{"formula": "Pb2ZnS3", "sg": "Immm", "xc": "mBJ", "theoretical band gap [eV]": 1.00}
{"formula": "ScAt3", "sg": "Cmcm, orthorhombic", "xc": "r²SCAN+D3(BJ)", "theoretical band gap [eV]": 1.52}
{"formula": "Li3TaSe2Te2", "sg": "Cmm2, orthorhombic", "case": "uniaxial strain ε = -0.75% along [010]", "xc": "HSE06", "theoretical band gap [eV]": 2.81}
{"formula": "Sc2PSe", "sg": "P4/mmm, tetragonal", "xc": "TPSS", "theoretical band gap [eV]": 0.00}
{"formula": "CdAsP", "sg": "P3m1, trigonal", "xc": "r2SCAN", "theoretical band gap [eV]": 0.00}
{"formula": "FeRuRh10", "sg": "C2/m, monoclinic", "xc": "PBEsol+SOC", "remark": "not the ground state", "theoretical band gap [eV]": 0.00}
{"formula": "orthorhombic ZnGeN2", "sg": "Pna21", "case": "+0.75% biaxial strain in the (001) plane", "xc": "B3PW91", "theoretical band gap [eV]": 3.52, "expt.": "unstrained ZnGeN2 (Pna21): band gap = 3.2 eV (powder, diffuse reflectance at room temperature)"}
{"formula": "Hf3TeSe2H3I3", "sg": "Cm", "xc": "HSEsol", "theoretical band gap [eV]": 2.27}
{"formula": "CsScS2", "sg": "P6_3/mmc, hexagonal", "xc": "r²SCAN+D3(BJ)-ATM", "theoretical band gap [eV]": 2.03}
{"formula": "BaNb2O6", "sg": "C2/m", "xc": "r²SCAN+D3(BJ)", "theoretical band gap [eV]": 3.94, "expt.": "BaNb2O6 (C2221): band gap = 3.84 eV (powder, diffuse reflectance)"}
{"formula": "W3Ge", "sg": "P4/mmm, tetragonal", "case": "same cell size and shape as V3Ge", "xc": "HSE06", "theoretical band gap [eV]": 0.00}
{"formula": "RhAg2Zn4", "sg": "I4/mmm, tetragonal", "xc": "LDA", "theoretical band gap [eV]": 0.00}
{"formula": "Sr2AsI", "sg": "R-3m, rhombohedral", "case": "uniaxial strain ε = +3% along [1-100]", "xc": "GW (G0W0@r²SCAN)", "theoretical band gap [eV]": 2.66}
{"formula": "K2TlTaSe4", "sg": "I-42m, tetragonal", "xc": "LDA", "theoretical band gap [eV]": 1.99}
{"formula": "Sc2FeCuCo4C2", "sg": "I4/mmm, tetragonal", "case": "P = 4 GPa", "xc": "r2SCAN", "theoretical band gap [eV]": 0.00}
{"formula": "BiSbTe2Br2", "sg": "Pm, monoclinic", "xc": "optB88-vdW", "theoretical band gap [eV]": 0.90}
{"formula": "Ag2ZnSiSSe3", "sg": "Cm", "case": "-1.6% biaxial strain in the (100) plane", "xc": "r²SCAN+D3(BJ)", "theoretical band gap [eV]": 1.09}
{"formula": "Ag3PSe4", "sg": "Pmn2_1, orthorhombic", "xc": "HSE06", "theoretical band gap [eV]": 1.31}
{"formula": "LuScTe2BrCl", "sg": "Pmm2, orthorhombic", "case": "+3% (001) biaxial strain, out-of-plane dimension fixed", "xc": "vdW-DF-cx", "theoretical band gap [eV]": 0.78}
{"formula": "Pd5InSe", "sg": "P4/mmm, tetragonal", "xc": "LDA", "theoretical band gap [eV]": 0.00}
{"formula": "trigonal LiNbO3", "xc": "LDA", "theoretical band gap [eV]": 3.61, "expt.": "optical gap = 3.78 eV (ferroelectric, direct, optical absorption)"}
{"formula": "ScRh2Si2", "sg": "I4/mmm, tetragonal", "xc": "HISS", "theoretical band gap [eV]": 0.00}
{"formula": "Sc3ZnGa2", "sg": "P4/mmm, tetragonal", "xc": "r²SCAN+D3(BJ)", "theoretical band gap [eV]": 0.00}
{"formula": "Sc2InN3", "sg": "I4/mmm, tetragonal", "case": "+2.25% (001) biaxial strain, out-of-plane dimension fixed", "xc": "r2SCAN", "theoretical band gap [eV]": 1.00}